Simulation summary

compound  space group  case  lab value  theory  remark  result
TlPbI3  Cmcm  -  band gap 2.17 eV (single crystal, UV-vis-IR absorption spectroscopy)  AM05  -  calculated largest energy gap near the Fermi level 2.105 eV; calculated E_LUMO − E_HOMO 2.105 eV
La2LuYO6  Pm  neutral La vacancy (site 1 of 2), 30-atom cell  -  HSE  -  calculated largest energy gap near the Fermi level 3.861 eV; calculated E_LUMO − E_HOMO 0.823 eV; total magnetization of the cell 3 μ_B; highest spin magnetic moment among all atomic sites 0.630 μ_B
YSc5N6  No. 12  -  -  HSEsol  -  calculated largest energy gap near the Fermi level 0.878 eV; calculated E_LUMO − E_HOMO 0.878 eV
t-hafnium oxide  -  Hf(i)^0, 24-atom cell  undoped HfO2 (phase not stated): band gap 5.65 eV (300 K)  HSE06@PBE  -  calculated largest energy gap near the Fermi level 3.513 eV; calculated E_LUMO − E_HOMO 1.330 eV
GeBi3SbSe7  No. 156  Sb(Se)^0 (site 5 of 7), 36-atom cell  -  r2SCAN+rVV10  -  calculated largest energy gap near the Fermi level 0.432 eV; calculated E_LUMO − E_HOMO 0.000 eV
GeSiO4  No. 113  -  -  PBE+D3(BJ)  -  calculated largest energy gap near the Fermi level 2.774 eV; calculated E_LUMO − E_HOMO 2.774 eV
Ge3Si3N8  No. 6  Sb(Si) (site 3 of 3), 1 in 6  -  revPBE+D3(BJ)  -  calculated largest energy gap near the Fermi level 1.540 eV; calculated E_LUMO − E_HOMO 0.000 eV
MgZnO2  R-3m  under +2.4% of biaxial strain in the (0001) plane ({111} on the underlying cubic axes)  Mg0.5Zn0.5O (alloy): band gap 4.5 eV (film, metastable solid solution)  r²SCAN  -  calculated largest energy gap near the Fermi level 3.154 eV; calculated E_LUMO − E_HOMO 3.154 eV
GeBi2Te4  R3m  As substituting for Te (next to 6 Bi), 6.25% As  undoped GeBi2Te4 (R-3m): band gap 0.23 eV  vdW-DF-cx  -  calculated largest energy gap near the Fermi level 0.330 eV; calculated E_LUMO − E_HOMO 0.000 eV
silicon carbide  No. 160  V(C)^0, under -1% of biaxial strain in the (111) plane, 54-atom cell  undoped SiC (4H, P63mc): band gap 3.26 eV (300 K)  LDA  doubtful: the moment doesn't fit the electron count, so bands are partly filled on this k-mesh  calculated largest energy gap near the Fermi level 1.317 eV; calculated E_LUMO − E_HOMO 0.000 eV
magnesium scandium sulfide  No. 141  -  MgSc2S4 (Fd-3m): band gap 3.0 eV (powder, 300 K, optical)  LDA  -  calculated largest energy gap near the Fermi level 1.367 eV; calculated E_LUMO − E_HOMO 1.367 eV
WMo3S5Se3  No. 8  -  -  HSE06@PBE  -  calculated largest energy gap near the Fermi level 1.250 eV; calculated E_LUMO − E_HOMO 1.250 eV
CdZnS2  No. 160  -  -  r²SCAN  -  calculated largest energy gap near the Fermi level 1.786 eV; calculated E_LUMO − E_HOMO 1.786 eV
TiVO3  No. 161  -  -  GGA-PBEsol  -  calculated largest energy gap near the Fermi level 0.293 eV; calculated E_LUMO − E_HOMO 0.293 eV
boron nitride  No. 187  Li(i)^0, 48-atom cell  undoped BN (P-6m2): optical gap 6.04 eV (deep-UV cryogenic micro-photoluminescence of the exciton)  r2SCAN0  doubtful  calculated largest energy gap near the Fermi level 4.604 eV; total magnetization of the cell 1 μ_B; highest spin magnetic moment among all atomic sites 0.303 μ_B
anatase TiO2  I41/amd  under +2.4% of biaxial strain in the (001) plane  unstrained TiO2 (anatase, I41/amd): band gap 3.2 eV (bulk)  GGA-PBE  -  calculated largest energy gap near the Fermi level 1.925 eV; calculated E_LUMO − E_HOMO 1.925 eV